Simulation summary

monoclinic HfSi₅C₃Ge₃ (space group Pm) / PBEsol / volume per atom 15.2 Å³ per atom
Pb3ZrNb2O9 (space group P4/mmm) / rSCAN / volume per atom 13.8 Å³ per atom
CuRh2Se4 (space group Fd-3m), at 10 GPa / PBEsol / volume per atom 17.7 Å³ per atom
trigonal Sc₃InGa₂N₆ (space group P3m1), -1.2% biaxial strain in the (0001) plane / PBEsol / volume per atom 10.6 Å³ per atom
Ge2SSe (space group Pmn21) / LDA / volume per atom 20.5 Å³ per atom
karrooite (MgTi₂O₅) (space group Cmcm) / SevenNet-l3i5 (machine-learned potential) / volume per atom 11.7 Å³ per atom [measured: volume 11.37 Å³/atom (diffraction)]
Zn2Hg3SeTe4 (space group Imm2) / r2SCAN / volume per atom 31.4 Å³ per atom
monoclinic Ga₅AlAs₆ (space group Cm) / GFN1-xTB (tight binding) / volume per atom 23.6 Å³ per atom
orthorhombic RbCr₃F₁₀ (space group Pmma) / PBE+U / volume per atom 13.4 Å³ per atom
trigonal PbCdI₄ (space group P3m1), +3.6% biaxial strain in the (0001) plane / revPBE+D3(BJ) / volume per atom 39.2 Å³ per atom
Mo2S3Se (space group P-3m1) / GFN1-xTB (tight binding) (remark: doubtful: it relaxed to a cell whose proportions differ from the given one's by over 8%) / volume per atom 18.5 Å³ per atom
CdI2-type CoBr₂ / rev-vdW-DF2 / volume per atom 23.7 Å³ per atom
B4 MgSe / r2SCAN / volume per atom 26.3 Å³ per atom
trigonal Mg₆S₅Se (space group P3m1), +2% biaxial strain in the (10-10) plane / SevenNet-0 (machine-learned potential) / volume per atom 24.2 Å³ per atom
Li2SrTa2O7 (space group I4/mmm), +2.4% biaxial strain in the (001) plane / r2SCAN / volume per atom 12.0 Å³ per atom [measured: unstrained Li2SrTa2O7 (I4/mmm): volume 11.83 Å³/atom (diffraction)]
orthorhombic Ti₃MoSi₃Ge (space group Pmm2), +2.4% biaxial strain in the (100) plane / r2SCAN / volume per atom 15.2 Å³ per atom